First-principles data

formula, space group, functional, volume per atom [Å3/atom], measured
Sr3Mg2Ag4, "C2/m, #12", DFT (r2SCAN), 28, -
CsKRuF6, "Cm, #8", DFT (r2SCAN), 17, -
La2Sc2O5, "Imma, #74", DFT (r2SCAN), 15, -
Li23Sr6, "Fm-3m, #225", DFT (r2SCAN), 29, volume = 28.40 Å³/atom (diffraction)
Tl2SrMnCl6, R-3, r2SCAN+U+rVV10, 28, -
Pd5Ga6, "Immm, #71", DFT (r2SCAN), 15, -
MgMn3Pd6, P-1, DFT (r2SCAN), 15, -
Fr2EuInI6, "Fm-3m, #225", r2SCAN+rVV10, 48, -
C35H27N3O2, "C2, #5", r2SCAN+rVV10, 10, -
K2LaPaSe4, "P2/m, #10", r2SCAN+rVV10, 31, -
Bi5Cu2O12, "C2/m, #12", r2SCAN+U, 13, -
Ba2ZnF8, "C2/m, #12", DFT (r2SCAN), 15, -